Benchmark for C4H10N16O8 (P-1)

Volume
- calculated, r2SCAN+rVV10: 9.23 Å³/atom
- measured: 9.64 Å³/atom (173 K, diffraction)
- measured: 9.55 Å³/atom (100 K, diffraction)
- measured: 9.86 Å³/atom (298 K, diffraction)
- measured: 9.63 Å³/atom (173 K, diffraction)